Calculated properties

Within r2SCAN, orthorhombic W₂Nb (space group Cmcm, #63) (+2.4% biaxial strain in the (100) plane) is found to have a minimum optical phonon frequency ω_min at the Γ point (imaginary modes negative) of 121.3 1/cm.
hexagonal Sb₂Te (+1% biaxial strain in the (0001) plane) was studied in rVV10, where its minimum optical phonon frequency ω_min at the Γ point (imaginary modes negative) equals 25.82 1/cm.
Within PBEsol, orthorhombic Sc₄Zn₃CdSn₄ (space group Imm2, #44) is found to have a minimum optical phonon frequency ω_min at the Γ point (imaginary modes negative) of -33.46 1/cm.
Experiment gives unstrained ZnS (cubic, F-43m) a thermal conductivity of 0.27 W/(cm K) (300 K). Within PBEsol, zincblende ZnS (space group F4̄3m, #216) (+2% uniaxial strain along [110]) is found to have a minimum optical phonon frequency ω_min at the Γ point (imaginary modes negative) of 274.1 1/cm, an orientation-averaged phonon thermal conductivity at 300 K of 38.19 W/mK and an average lattice thermal conductivity of the isotopically pure crystal at 300 K of 43.44 W/mK.
Within r2SCAN, trigonal Fe₂Co₃Sn (space group P3̄m1, #164) (on the lattice of Fe2Co3Ge) is found to have a minimum optical phonon frequency ω_min at the Γ point (imaginary modes negative) of 185.8 1/cm.
cubic PdAu₂In (space group Fm3̄m, #225) was studied in HSE06, where its minimum optical phonon frequency ω_min at the Γ point (imaginary modes negative) equals 90.84 1/cm.
orthorhombic SnTaGe₂ (space group Pmc2₁, #26) was studied in HSE12, where its minimum optical phonon frequency ω_min at the Γ point (imaginary modes negative) equals 11.19 1/cm.
orthorhombic RhPt₂Cu (space group Pmmm, #47) (on the lattice of CoPt2Cu) was studied in PBEsol, where its minimum optical phonon frequency ω_min at the Γ point (imaginary modes negative) equals 107.8 1/cm.
hexagonal Na₂AgAuSe₂ (space group P6̄m2, #187) was studied in LDA, where its minimum optical phonon frequency ω_min at the Γ point (imaginary modes negative) equals -53.34 1/cm.
trigonal Zr₂TaSiC₄ (space group P3m1, #156) (+1.5% biaxial strain in the (11-20) plane) was studied in PBEsol, where its minimum optical phonon frequency ω_min at the Γ point (imaginary modes negative) equals 49.62 1/cm.
tetragonal Pb₂SSe (space group I4₁/amd, #141) (at 3 GPa) was studied in SevenNet-l3i5 (machine-learned potential), where its minimum optical phonon frequency ω_min at the Γ point (imaginary modes negative) equals 33.79 1/cm.
Within PBEsol, La2TaNb3Rh4 (space group C222) is found to have a minimum optical phonon frequency ω_min at the Γ point (imaginary modes negative) of 68.99 1/cm.
orthorhombic Ge₂CN₄ (space group Aea2, #41) (on the lattice of Si2CN4) was studied in PBEsol, where its minimum optical phonon frequency ω_min at the Γ point (imaginary modes negative) equals 69.27 1/cm, its ε_∞ (isotropic average) equals 4.121 and its static refractive index n(0) averaged over directions equals 2.030.
rhombohedral SnTe₂ (space group R3̄m, #166) (on the lattice of ZrTe2) was studied in rVV10, where its minimum optical phonon frequency ω_min at the Γ point (imaginary modes negative) equals 20.02 1/cm.
Within HISS+SOC, orthorhombic FrK₃Br₄ (space group Cmmm, #65) is found to have a minimum optical phonon frequency ω_min at the Γ point (imaginary modes negative) of 32.59 1/cm.
Within HSE06, trigonal SrMn₂Cl₆ (space group P3̄1m, #162) is found to have a minimum optical phonon frequency ω_min at the Γ point (imaginary modes negative) of 62.77 1/cm.
tetragonal MgCu₂Ga (space group P4/mmm, #123) (+2.4% shear strain between [100] and [001]) was studied in SevenNet-l3i5 (machine-learned potential) (remark: doubtful: it relaxed to a cell whose proportions differ from the given one's by over 8%), where its minimum optical phonon frequency ω_min at the Γ point (imaginary modes negative) equals 107.3 1/cm.
Within PBEsol, Pb3MoO6 (space group R-3) is found to have a minimum optical phonon frequency ω_min at the Γ point (imaginary modes negative) of -56.14 1/cm.
trigonal LiInAs (space group P3̄m1, #164) was studied in PBEsol, where its minimum optical phonon frequency ω_min at the Γ point (imaginary modes negative) equals 50.34 1/cm.
Within PBEsol, trigonal Ca₄B₂O₆BrCl (space group P3m1, #156) is found to have a minimum optical phonon frequency ω_min at the Γ point (imaginary modes negative) of -121.2 1/cm, an ε_∞ (isotropic average) of 3.232, a static refractive index n(0) averaged over directions of 1.798 and a n_e − n_o of -0.038.
LaY2NC2 (space group P-3m1) (+2% biaxial strain in the (0001) plane) was studied in PET-OMAD-S (machine-learned potential), where its minimum optical phonon frequency ω_min at the Γ point (imaginary modes negative) equals 84.66 1/cm.
rhombohedral CdBi₂HfO₆ (space group R3, #146) was studied in PBEsol, where its minimum optical phonon frequency ω_min at the Γ point (imaginary modes negative) equals 78.07 1/cm, its ε_∞ (isotropic average) equals 6.013, its static refractive index n(0) averaged over directions equals 2.452 and its n_e − n_o equals -0.111.
In the lab, MgWO4 (P2/c) shows a refractive index of 2.0478 (at 633 nm, middle principal value, prism coupler). wolframite-type MgWO4 (space group P2/c) was studied in PBEsol, where its minimum optical phonon frequency ω_min at the Γ point (imaginary modes negative) equals 97.07 1/cm, its ε_∞ (isotropic average) equals 4.416 and its static refractive index n(0) averaged over directions equals 2.101.
orthorhombic La₄Se₃O₄ (space group Amm2, #38) (-0.8% biaxial strain in the (010) plane) was studied in r2SCAN, where its minimum optical phonon frequency ω_min at the Γ point (imaginary modes negative) equals 37.24 1/cm and its static refractive index n(0) averaged over directions equals 2.818.